Formula & Symmetry & System & Functional & Remark & Result & lab value \\
\hline
cesium mercury zirconium sulfide (Cs$_{2}$Hg$_{3}$Zr$_{2}$S$_{8}$) & P-1, No. 2 & - & PBEsol & - & shear sound speed (polycrystalline) 1.203 km s⁻¹; θ$_{D}$ from elastic constants 131.0 K & - \\
copper chromium oxide (CuCrO$_{2}$) & Cmcm, No. 63 & - & PBEsol & - & first-shell O bond distance (max.) 1.971 Å & - \\
Ga$_{5}$P$_{2}$AsBi$_{2}$ & C2, No. 5 & - & PBEsol & - & lowest zone-centre optic mode frequency (negative when imaginary) 56.27 cm⁻¹ & - \\
barium calcium iron oxide (Ba$_{3}$CaFe$_{2}$O$_{9}$) & P-3m1, No. 164 & - & vdW-DF-cx+U & not the ground state & largest on-site spin moment 2.876 μB & - \\
CsRb3Se2 & P-4m2 & - & PBEsol & - & highest Γ-point phonon frequency of the simulation cell 107.0 cm⁻¹ & - \\
wurtzite SiGe & P63mc & - & PET-MAD-S 1.6 (machine-learned potential) & without LO-TO splitting & ω$_{max}$(Γ) 413 cm⁻¹ & Si0.5Ge0.5 (diamond-type random alloy, Fd-3m): highest zone-centre phonon = 490 cm⁻¹ (film, 300 K, Raman scattering) \\
molybdenum ruthenium phosphide (MoRuP) & P-62m, No. 189 & - & HSE06 & - & calculated band gap E$_{g}$ 0.00 eV & MoRuP (Co2P type, Pnma): band gap = 0 eV (a metal, no gap) \\
Ag2LiGaF6 & Fm-3m & - & rev-vdW-DF2 & - & E$_{f}$ -2.09 eV/atom & - \\
Al$_{5}$As$_{4}$Sb & I-4, No. 82 & - & PBEsol & - & lowest zone-centre optic mode frequency (negative when imaginary) 94.80 cm⁻¹; ⟨ε$_{∞}$⟩ 10.15; average κ$_{L}$ at 300 K 36.40 W/(m·K); κ$_{ph}$(300 K) perpendicular to the c axis 36.30 W/(m·K); c-axis κ$_{lat}$ at 300 K 36.62 W/(m·K); lattice thermal conductivity (κ$_{xx}$ + κ$_{yy}$ + κ$_{zz}$)/3 at 300 K with one isotope per element 36.73 W/(m·K) & - \\
Ba$_{4}$PI$_{5}$ & C2/m, No. 12 & - & PBEsol & - & calculated band gap E$_{g}$ 1.61 eV & - \\
bismuth selenide (Bi$_{2}$Se$_{3}$) & P2$_{1}$/m, No. 11 & (100) in-plane biaxial strain of -3% & PBEsol & doubtful & ε$_{s}$ 45.9 & unstrained Bi2Se3 (rhombohedral layered (tetradymite type), R-3m): static permittivity = 100 (single crystal, in the basal plane, 300 K, far-infrared reflectivity) \\
Zr2CSb & P63/mmc & - & r2SCAN & - & V/N 18.0 Å³ per atom & - \\
Rb$_{2}$CdF$_{2}$I$_{2}$ & I4/mmm, No. 139 & (001) in-plane biaxial strain of -0.5% & SOGGA & without LO-TO splitting & ω$_{max}$(Γ) 228 cm⁻¹ & - \\
B1 GeC & - & - & r2SCAN & - & V/N 10.3 Å³ per atom & - \\
Ni3C & R-3c & - & SCAN & doubtful: it includes the strain energy of another functional's geometry & E$_{f}$ 0.08 eV/atom & Ni3C (hexagonal, R-3c): formation enthalpy = 36 kJ/mol (298 K) \\
CaAg$_{2}$SiSe$_{4}$ & I-42m, No. 121 & - & r2SCAN & - & V/N 24.2 Å³ per atom & - \\
Hf-Sc-Ru compound HfSc$_{2}$Ru$_{3}$ & P4/mmm, No. 123 & - & MACE-MPA-0 (machine-learned potential) & - & C44 48.56 GPa; ν$_{H}$ 0.295; polycrystalline longitudinal sound velocity 5.166 km s⁻¹; shear sound speed (polycrystalline) 2.783 km s⁻¹; θ$_{D}$ from elastic constants 361.3 K & - \\
LaAlSeS & Pm, No. 6 & - & HSE06 & - & mass density 4.969 g/cm^3; mean nearest-neighbor separation 2.594 Å; lattice parameter a 5.862 Å; b 4.088 Å; c 7.724 Å; β (conventional cell) 90.84 degrees & - \\
Co3InN & Pm-3m & - & r2SCAN & - & mass density 9.095 g/cm^3; mean nearest-neighbor separation 2.069 Å; lattice parameter a 3.821 Å; ⟨d⟩ from the In site to its 12 NNs 2.702 Å & a = 3.854 Å (powder diffraction) \\
yttrium silver gallium silicide (YAg$_{2}$GaSi) & Cmcm, No. 63 & - & PBEsol & - & V/N 18.4 Å³ per atom & - \\
chalcopyrite ZnGeN$_{2}$ & - & under biaxial strain of +1% in the (001) plane, other dimensions fixed & HSE06 & - & calculated lowest direct band-gap energy E$_{dir}$ 2.861 eV & unstrained ZnGeN2 (Pna21): band gap = 3.2 eV \\
CmNi$_{2}$ & Fd-3m, No. 227 & - & PBEsol & not the ground state & mass density 13.73 g/cm^3; mean nearest-neighbor separation 2.641 Å; lattice parameter a 7.064 Å; ⟨d⟩ from the Ni site to its 6 NNs 2.498 Å & - \\
ruthenium antimonide (Ru$_{3}$Sb$_{2}$) & P-3m1, No. 164 & - & MS0 & - & DOS near E$_{F}$ (about ±0.2 eV) 0.652 states/eV per atom & - \\
Ni3In2Ge & P6/mmm & -1.6% biaxial strain in the (11-20) plane & PBEsol & - & lowest zone-centre optic mode frequency (negative when imaginary) -37.31 cm⁻¹ & - \\
platinum sulfide (PtS$_{2}$) & P6$_{3}$mc, No. 186 & under biaxial strain of +1.6% in the (0001) plane, other dimensions fixed & rev-vdW-DF2 & - & calculated lowest direct band-gap energy E$_{dir}$ 0.943 eV & - \\
Cd2SnSiAs4 & I-4 & - & SevenNet-l3i5 (machine-learned potential) & - & V/N 27.1 Å³ per atom & - \\
delafossite YCuO$_{2}$ & R-3m, No. 166 & (11-20) in-plane biaxial strain of -2% & MACE-MPA-0 (machine-learned potential) & - & V/N 15.6 Å³ per atom & - \\
Ti$_{2}$Pd$_{2}$Au$_{2}$InAl & P-4m2, No. 115 & - & HSE06 & - & DOS near E$_{F}$ (about ±0.2 eV) 0.447 states/eV per atom & - \\
In-Sn-Pb compound In$_{8}$SnPb & C2/m, No. 12 & - & HSE12s & - & V/N 27.3 Å³ per atom & - \\
Zr4Cr & R-3m & - & HSE06 & - & E$_{f}$ 0.35 eV/atom & - \\
aluminum yttrium gallium nitride (Al$_{3}$Y$_{2}$GaN$_{6}$) & P-6m2, No. 187 & - & HSE06 & - & average electron effective mass 0.22 m_e & - \\
La-Pd-Cu compound LaPd$_{4}$Cu & Cmmm, No. 65 & - & LDA (VWN) & - & DOS near E$_{F}$ (about ±0.2 eV) 0.512 states/eV per atom & - \\